Simulation summary

Compound	Symmetry	System	expt.	Functional	Remark	Result
B4PAs2Sb	Pmm2	-	-	MS1	-	ΔH<sub>f</sub> -0.05 eV atom⁻¹
TiPtSi	P-62m, #189	-	-	HISS	-	theoretical VBM–CBM gap 0.00 eV
cesium hexafluorogermanate	Fm-3m, #225	-	volume 20.18 Å³/atom (diffraction)	SevenNet-l3i5 (machine-learned potential)	-	cell volume per atom 21.5 Å3/atom
Pt7Au	Fm-3m	-	-	r2SCAN meta-GGA	-	ΔH<sub>f</sub> 0.03 eV atom⁻¹
CaCrMnP<sub>2</sub>	I-4m2, #119	-	-	HSE06 hybrid DFT	doubtful: it relaxed to a cell whose proportions differ from the given one's by over 8%	ΔH<sub>f</sub> -0.55 eV atom⁻¹
ZnTl<sub>2</sub>SnAs<sub>4</sub>	I-42m, #121	-	-	r2SCAN meta-GGA	without LO-TO splitting	highest-frequency Γ mode without LO–TO splitting 216 cm^-1
Ti<sub>2</sub>Sn	P-62m, #189	-	-	DFT-LDA	-	density of electronic states g(E) within roughly 0.2 eV on either side of the Fermi level 1.174 states/eV per atom
MgCdS2	P-4m2	-2.4% biaxial strain in the (001) plane	-	B3LYP	-	theoretical VBM–CBM gap 3.44 eV
orthorhombic germanium monosulfide	-	[001] axis strained uniaxially by +0.8%	-	r²SCAN+rVV10	without LO-TO splitting	highest-frequency Γ mode without LO–TO splitting 339 cm^-1
rutile tin dioxide	P4<sub>2</sub>/mnm, #136	ε<sub>biax</sub> = +2.4% in the (110) plane	unstrained SnO2 (rutile, P42/mnm): band gap 3.7 eV (0 K)	DFT (PBEsol)	-	theoretical direct gap E<sub>g</sub>,dir 0.377 eV
β-tin	-	[110] axis strained uniaxially by -3%	unstrained Sn (I41/amd): volume 27.05 Å³/atom (diffraction)	DFT (PBEsol)	-	cell volume per atom 26.6 Å3/atom
SrHfNb<sub>2</sub>O<sub>8</sub>	C2/m, #12	-	-	r2SCAN meta-GGA	doubtful	m<sub>h</sub>* (harmonic average over directions) 2.083 m_0